DFT results

With DFT (PBE), we obtain for Ag1 In1 O3 (R3m) a computed E_gap of 0.00 eV.
With DFT (PBEsol), we obtain for In1 N8 Sc5 Y2 (Cmmm) (shear strain of +2.25% between the [010] and [001] directions) a computed E_gap of 0.34 eV.
With r2SCAN meta-GGA, we obtain for rhodium aluminide (P3m1) a computed E_gap of 0.00 eV.
With HSE06 hybrid DFT, we obtain for ordered Sn0.5Ge0.5Se (R-3m) (+1.2% equibiaxial strain in (0001)) a computed E_gap of 0.00 eV.
With HSE06@PBE, we obtain for Ge1 I3 Tl1 (P2_1/m) a computed E_gap of 2.58 eV.
Calculations on ordered AlP0.5As0.5 (Pmn2_1) with HSE06 hybrid DFT yield a computed E_gap of 2.40 eV.
Calculations on WSSe (P3m1) (+2.4% biaxial strain in the (0001) plane, other dimensions held) with HSE06@PBE yield a computed E_gap of 0.85 eV. Experimentally, WSSe (P3m1) has an optical gap of 1.9 eV (film, 1 layer, 0 K, photoluminescence).
Calculations on trigonal lithium metaniobate with RPBE yield a computed E_gap of 3.61 eV. Experiment gives it an optical gap of 3.8 eV (single crystal, approximate, absorption edge at 330 nm).
With DFT (PBEsol), we obtain for Si4 Ti1 W1 (Amm2) (-3.6% biaxial (001) strain at constant perpendicular cell length) a computed E_gap of 0.00 eV.
Calculations on Ag1 Au1 Cl5 Li3 (Imm2) with vdW-DF2 yield a computed E_gap of 1.12 eV.
With GLLB-SC, we obtain for ordered GaP0.5As0.5 (P3m1) a computed E_gap of 1.75 eV. When GaP0.5As0.5 (alloy, F-43m) is measured, the band gap is 2.05 eV.
With SCAN, we obtain for lanthanum scandium oxide (R-3c) (pressurized to 4 GPa) a computed E_gap of 4.67 eV. When LaScO3 (Pnma) at ambient pressure is measured, the band gap is 6.0 eV (onset of optical conductivity).
Calculations on ordered SnS1.25Se0.75 (P3m1) (+1.6% equibiaxial strain in (0001)) with HSE06@PBE yield a computed E_gap of 1.27 eV. As measured, unstrained SnS1.25Se0.75 (alloy, P-3m1) has an optical gap of 1.71 eV (300 K, piezoreflectance).
Calculations on CaF2-type platinum dialuminide (-1% equibiaxial strain in (001)) with DFT (PBE) yield a computed E_gap of 0.00 eV. In the lab, unstrained PtAl2 (Fm-3m) shows a band gap of 0 eV (a metal, no gap).
Calculations on rock-salt lithium hydride (under uniaxial strain of +3% in the [110] direction) with HSE06@PBE yield a computed E_gap of 3.80 eV.
Calculations on ordered Mg0.25Zn0.75F2 (Immm) with DFT (PBEsol) yield a computed E_gap of 3.95 eV.
Calculations on Hf1 N6 Ta3 Ti2 (Pmm2) (under uniaxial strain of -1.5% in the [001] direction) with r2SCAN meta-GGA yield a computed E_gap of 0.00 eV.
With DFT-LDA, we obtain for Bi2 Cd1 Ga2 (Cmmm) a computed E_gap of 0.00 eV.
Calculations on Fe1 Ni1 (C2/m) (under uniaxial strain of +0.8% in the [001] direction) with DFT (PBE) yield a computed E_gap of 0.00 eV.
With DFT (PBEsol), we obtain for C15 ZrV2 (-2.4% equibiaxial strain in (001)) a computed E_gap of 0.00 eV. Experimentally, unstrained ZrV2 (Fd-3m) has a band gap of 0 eV (a metal, no gap).
Calculations on Ti2NbAl9 (C2/m) with DFT (PBE) yield a computed E_gap of 0.00 eV.
Calculations on ordered CuS0.5Se0.5 (P3m1) (-1% equibiaxial strain in (0001)) with DFT (PBE) yield a computed E_gap of 0.00 eV.
With DFT (PBEsol), we obtain for Sc4InN5 (R-3m) a computed E_gap of 0.43 eV.
Calculations on As3 Nb5 P3 Ta1 (Cm) with DFT (PBE) yield a computed E_gap of 0.00 eV.
With DFT-LDA, we obtain for Ga2AlPAs2 (Imm2) a computed E_gap of 1.31 eV.
With HSE06@PBE, we obtain for Al2 Hf1 O6 Sr1 (I-42m) (keeping the BaAl2HfO6 lattice) a computed E_gap of 5.05 eV.
Calculations on an atomically thin sheet of gallium monoselenide with HSE03 yield a computed E_gap of 2.50 eV.
With LAK, we obtain for TiNbAlC (P-6m2) a computed E_gap of 0.00 eV.
With DFT (PBEsol), we obtain for Ba1 Pt5 (P6/mmm) a computed E_gap of 0.00 eV.
Calculations on hafnium(IV) silicate (C2) (pressurized to 3 GPa) with DFT (PBE) yield a computed E_gap of 5.10 eV. Experiment gives HfSiO4 (amorphous) at ambient pressure a band gap of 6.0 eV.
With r2SCAN meta-GGA, we obtain for Ba2 O9 Sr1 Ti3 (Cmmm) a computed E_gap of 2.19 eV.
With HSE06@PBE, we obtain for N4 Pb1 Si2 (P2_1/m) a computed E_gap of 2.22 eV.